First-principles data

At the revPBE+D3(BJ) level, cubic HgTe in F-43m shows a speed of sound (longitudinal, polycrystalline) of 2.662 km/s, a polycrystalline transverse sound velocity of 1.174 km/s and a Debye temperature from elastic constants of 120.8 K. Measurements on it find a longitudinal speed of sound of 2.76 km/s (298 K) and a Debye temperature of 147 K.

At the PBE level, schafarzikite-type NiSb2O4 (remark: not the ground state) shows a net magnetization of 0.29 μB per atom.

According to PBEsol, Cu2InGaO4 in P-3m1 (+2.4% uniaxial strain along [1-100], other dimensions held) has a frequency of the lowest Γ-point optical mode (negative values denote imaginary frequencies) of 44.79 cm⁻¹.

At the MACE-MPA-0 (machine-learned potential) level, PdFe in Pm-3m (remark: not the ground state) shows an elastic constant C11 of 97.25 GPa, an elastic constant C12 of 172.5 GPa and an elastic constant C44 of 92.27 GPa.

At the LDA level, CoRu3 in Pmm2 (on the lattice of Ru3Ir) (remark: doubtful) shows an average Fermi velocity of 3.293 10⁵ m/s.

According to r2SCAN, Ni5Mn2Sr2F18 in P-1 has a net magnetization of 0.15 μB per atom.

According to HSE06@PBE, SiO2 in P6322 (-1.2% biaxial strain in the (10-10) plane) has a theoretical lowest direct bandgap of 7.336 eV. Experiment gives unstrained SiO2 (P42/mnm) an optical gap of 8.75 eV (single crystal, 290 K, optical absorption threshold).

According to r2SCAN, VLu3O7 in C2221 has a net magnetization of 0.00 μB per atom.

According to r2SCAN, RuCuBaAs2 in I-4m2 (+1.5% biaxial strain in the (001) plane, other dimensions held) has a mean nearest-neighbour (NN) spacing of 2.655 angstrom, a shortest bond length from Ru to its first coordination sphere of 2.444 angstrom and a longest Ru–X distance (X = first-shell neighbor) of 2.444 angstrom.

At the MACE-MPA-0+D3(BJ) (machine-learned potential) level, Ti2BiNaO6 in P4mm (remark: doubtful: it relaxed to a cell whose proportions differ from the given one's by over 8%) shows an elastic constant C44 of 12.60 GPa and a Poisson's ratio (Voigt–Reuss–Hill average) of 0.329.

At the PET-MAD-S 1.6 (machine-learned potential) level, GeSi3 in R3m (+3% biaxial strain in the (0001) plane) shows a volume of 21.7 Å³ per atom.

At the rSCAN level, CoK3F6 in Fm-3m (+4.5% biaxial strain in the (001) plane) shows a net magnetization of 0.40 μB per atom.